Calculated properties

| Crystal | Functional | Bulk modulus [GPa] | lab value |
|---|---|---|---|
| antifluorite magnesium germanide | LDA | 56 | bulk modulus 54.6 GPa (single crystal, from measured single-crystal elastic constants) |